We ran DFT-PBEsol on In2S (R-3m, #166) and found that its atomic volume is 24.1 Å³ per atom.

We ran DFT (r2SCAN) on CdPd2W (R-3m, #166) and found that its atomic volume is 16.1 Å³ per atom.

We ran DFT-PBEsol on CGaLa2Sc (P4/mmm, #123) and found that its atomic volume is 23.8 Å³ per atom.

Experimentally, Cu3AsS4 (Pmn21) has a volume of 18.46 Å³/atom (diffraction). We ran DFT-PBEsol on Cu3AsS4 (P-43m) and found that its atomic volume is 18.0 Å³ per atom.